When unstrained MgO (rock salt, Fm-3m) is measured, the band gap is 7.83 eV. We ran DFT (LDA) on MgO [Fm-3m] (+1.6% uniaxial strain along [110], other dimensions held) and found that its computed minimum direct band gap is 4.482 eV.